delafossite AgInO2 [R-3m], at 5 GPa by revTPSS -> computed smallest direct gap 1.186 eV [measured: AgInO2 (3-layer polytype, R-3m) at ambient pressure: smallest direct gap = 3.0 eV (powder, diffuse reflectance)]
In2AlP3 [I-4m2, tetragonal] by PBE0@PBE -> computed smallest direct gap 2.743 eV
ScInN2 [P3m1] by HSE06 -> computed smallest direct gap 2.521 eV
zinc-blende InP, uniaxially strained by -0.5% along [111] by GW (G0W0 from PBE) -> computed smallest direct gap 1.292 eV [measured: unstrained InP (F-43m): band gap = 1.3 eV (300 K)]
antifluorite Rb2Se [Fm-3m, cubic], -2.25% (001) biaxial strain by HSE06@PBE -> computed smallest direct gap 3.027 eV
3C-SiC [F-43m], -3% uniaxial strain along [001], other dimensions held by GW (G0W0 from LDA) -> computed smallest direct gap 5.694 eV [measured: unstrained SiC (3C, F-43m): smallest direct gap = 6.0 eV (298 K)]
2H-AlN, uniaxially strained by +3% along [1-100] by HSE06@PBE -> computed smallest direct gap 5.282 eV [measured: unstrained AlN (wurtzite, P63mc): band gap = 6.28 eV (300 K)]
zinc-blende BP [F-43m, cubic] by GW (G0W0 from PBE) -> computed smallest direct gap 4.287 eV [measured: BP (F-43m): smallest direct gap = 4.25 eV (film, photo- and electroreflectance)]
Pb3STe2 [P-3m1, trigonal] by revTPSS -> computed smallest direct gap 0.675 eV
Al3P2As [I-4m2] by HSE06@PBE -> computed smallest direct gap 2.586 eV
antifluorite Na2O by HSE06 -> computed smallest direct gap 3.400 eV
cubic BAs [F-43m, cubic], biaxially strained by +2.25% in the (001) plane, cell otherwise fixed by HSE06 -> computed smallest direct gap 3.877 eV [measured: unstrained BAs (F-43m): smallest direct gap = 4.12 eV (298 K, ellipsometry)]
Cu2O [Pn-3m, cubic], +1.5% [001] uniaxial strain, lateral dimensions fixed by HSE03 -> computed smallest direct gap 1.770 eV [measured: unstrained Cu2O (cuprite, Pn-3m): band gap = 2.2 eV]
rutile MgF2 [P42/mnm], +2% uniaxial strain along [001], other dimensions held by LAK -> computed smallest direct gap 7.816 eV [measured: unstrained MgF2 (P42/mnm): optical gap = 11.8 eV (single crystal, approximate one-photon absorption edge)]
wurtzite BeO by HSE06@PBE -> computed smallest direct gap 9.599 eV [measured: band gap = 10.5 eV]
β-Li3Sb, uniaxially strained by -1.6% along [110] by HSE06@PBE -> computed smallest direct gap 3.227 eV [measured: Li3Sb (Fm-3m): smallest direct gap = 3.1 eV (film, optical)]
SrGaSiH [P3m1, trigonal], +2.4% (0001) biaxial strain by HSE06@PBE -> computed smallest direct gap 1.287 eV
BaHgO2 [R-3m, rhombohedral] by r²SCAN -> computed smallest direct gap 3.078 eV
defect chalcopyrite ZnGa2S4 by BLYP+D3(BJ) -> computed smallest direct gap 2.612 eV
villiaumite (NaF) by LDA -> computed smallest direct gap 6.339 eV [measured: band gap = 11.5 eV (approximate)]
antifluorite Rb2S [Fm-3m] by PBEsol0 -> computed smallest direct gap 3.973 eV
rock-salt CaSe [Fm-3m, cubic] by PBE0@PBE -> computed smallest direct gap 4.839 eV [measured: smallest direct gap = 4.9 eV]
InAlSb2 [P-4m2, tetragonal] by HSE06 -> computed smallest direct gap 1.145 eV
TiCoBi [F-43m, cubic] by GW (G0W0 from PBE) -> computed smallest direct gap 1.914 eV